trirutile-type MgTa2O6, under uniaxial strain of +1.5% in the [110] direction | GGA-PBEsol | volume: 11.5 A^3/atom; vs experimental value: unstrained MgTa2O6 (P42/mnm): volume = 11.38 Å³/atom (diffraction)
Ba2MnB2O6 [C2/m, No. 12], ferromagnetic (001) sheets with alternating magnetization | r2SCAN meta-GGA | volume: 12.9 A^3/atom
Sc4Hf2TlIn [P4/mmm, No. 123] | HSE12s | volume: 23.3 A^3/atom
cubic Ba2BiTaO6 [Fm-3m], at 10 GPa | HSE06 hybrid DFT | volume: 14.9 A^3/atom
In2NP [P3m1, No. 156], 50% unlike-species pairs, P3m1 ordering | PET-OMat-S (machine-learned potential) | volume: 21.0 A^3/atom
La2GaAl2Ge [P-6m2, No. 187] | PET-MAD-S 1.6 (machine-learned potential) | volume: 24.0 A^3/atom
Pd7Cd [Fm-3m, No. 225], biaxial ε_∥ = +1.2%, (110) plane | GFN1-xTB (tight binding) | volume: 16.1 A^3/atom
BaB2HfO6 [R-3] | HSE06 hybrid DFT | volume: 13.0 A^3/atom; vs experimental value: BaB2HfO6 (R3c): volume = 13.00 Å³/atom (295 K, diffraction)
Be3ZnTe3S [R3m, No. 160] | PET-OMAD-S+D3(BJ) (machine-learned potential) | volume: 20.6 A^3/atom
HfCoGe [Pnma], +1% uniaxial strain along [010] | r2SCAN meta-GGA | volume: 14.9 A^3/atom
Ta7Co [Im-3m, No. 229] | EAM (force field) | volume: 17.2 A^3/atom
Cd2InSbO6 [R3] | HSE06 hybrid DFT | volume: 12.6 A^3/atom
A15 V3Sn, biaxial ε_∥ = -1%, (111) plane | GGA-PBEsol | volume: 14.7 A^3/atom; vs experimental value: unstrained V3Sn (Pm-3n): volume = 15.35 Å³/atom (diffraction)
PdSn [Pnma], +1.6% uniaxial strain along [010] | r2SCAN meta-GGA | volume: 19.6 A^3/atom; vs experimental value: unstrained PdSn (Pnma): volume = 18.74 Å³/atom (diffraction)
Ba2Ge2AsP3 [C2], +0.8% uniaxial strain along [001] | GGA-PBEsol | volume: 25.9 A^3/atom
W2Pt4Ni3 [C2/m], +1.2% uniaxial strain along [100] | GGA-PBEsol | volume: 13.6 A^3/atom
LaScAl2O6 [Imm2, No. 44], biaxial ε_∥ = +1.6%, (001) plane | GGA-PBEsol | volume: 10.4 A^3/atom
TiNi5Cu2 [I4/mmm, No. 139] | GAM | volume: 11.8 A^3/atom
CaFePtSi2 [I-4m2, No. 119] | SevenNet-l3i5 (machine-learned potential) | volume: 16.4 A^3/atom
Sr2ZrTaO6 [Fm-3m, No. 225], under uniaxial strain of -0.5% in the [110] direction | GGA-PBEsol | volume: 13.5 A^3/atom
Zr2ScFe2Cu [I4mm, No. 107], biaxial ε_∥ = +3.6%, (110) plane | r2SCAN meta-GGA | volume: 16.9 A^3/atom
Pt8Al [I4/mmm] | r2SCAN meta-GGA | volume: 15.1 A^3/atom
YNi4GaAl2 [R-3m, No. 166] | vdW-DF2 | volume: 15.5 A^3/atom
Lu2OS2 [P21/c, No. 14] | SevenNet-0 (machine-learned potential) | volume: 18.2 A^3/atom
CH4N2Se [Pmc21], at 2 GPa | rVV10 | volume: 10.4 A^3/atom
PbCd2ZnSe4 [P1, No. 1] | PET-OMAD-S+D3(BJ) (machine-learned potential) | volume: 25.4 A^3/atom
Mn6Si [R-3m, No. 166] | DFT-LDA | volume: 10.3 A^3/atom
RbGaBiH [P3m1, No. 156] | optB88-vdW | volume: 28.3 A^3/atom
In4NP2As [Pm, No. 6], biaxial ε_∥ = -1%, (100) plane | GFN1-xTB (tight binding) | volume: 24.0 A^3/atom
TiRh4Zn2Ge [P4/mmm, No. 123], biaxial ε_∥ = -1%, (001) plane | GGA-PBEsol | volume: 13.3 A^3/atom
Sr2PdLiAs2 [P-6m2, No. 187] | PET-MAD-S 1.6 (machine-learned potential) | volume: 23.6 A^3/atom
Fe2AgGa3 [P4/mmm, No. 123] | MACE-MPA-0 (machine-learned potential) (remark: doubtful: it relaxed to a cell whose proportions differ from the given one's by over 8%) | volume: 13.9 A^3/atom